When neutral Vac_O in Ti₂SnO₆ (P4₂/mnm, No. 136) is calculated with r2SCAN, the change of the net moment by a vacancy is 0.00 μB. When WZn₁₅Sn₁₆As₂₄N₈ (P1, No. 1) is calculated with r2SCAN, the density is 5.92 g/cm³, the energy above competing phases is 164 meV/atom, the cohesive energy is 3.05 eV/atom and the states at Fermi level is 0.07 per eV per atom. When Ti₂WSi₂ (2 0 1) (P4/mbm, No. 127) is calculated with PBEsol, the work function is 4.6 eV. When olivine-type BeAl₂O₄ is calculated with HSE06, the calculated band gap is 8.4 eV. In experiments on BeAl2O4 (Pnma), the band gap is 9.0 eV (approximate value). When Ca₁₆Zr₁₅MoO₄₈ (P1̄, No. 2) is calculated with r²SCAN0, the formation energy is -3.6 eV/atom. When ScMnPt₂ (1 1 2) (I4/mmm, No. 139) is calculated with r2SCAN, the surface energy is 1.4 J/m2. When Mg₃RhSn (0 1 1) (Cmcm, No. 63) is calculated with PBEsol, the work function is 3.5 eV. When TlZnScS₃ (Cmcm, No. 63) (elements: metals) is calculated with r²SCAN+rVV10, the energy of the cheapest swap of two unlike atoms is 1.79 eV. We ran r²SCAN+rVV10 on ScBr3 (R-3) and found that its formation energy is -2.0 eV/atom. In experiments on ScBr3 (R-3), the formation enthalpy is -751 kJ/mol (298 K). We ran r2SCAN on Ba2Y2O5 (Ima2) and found that its shear modulus is 42 GPa and its Young's modulus is 110 GPa. We ran HSE06 on Sr₃Ga₂O₆ (R3̄c, No. 167) and found that its calculated least direct gap is 4.56 eV. We ran PBEsol on tetragonal Pt₂Si and found that its formation energy is -0.7 eV/atom. In experiments on Pt2Si (I4/mmm), the formation enthalpy is -190 kJ/mol, or -0.64 eV/atom (298.15 K, calorimetry).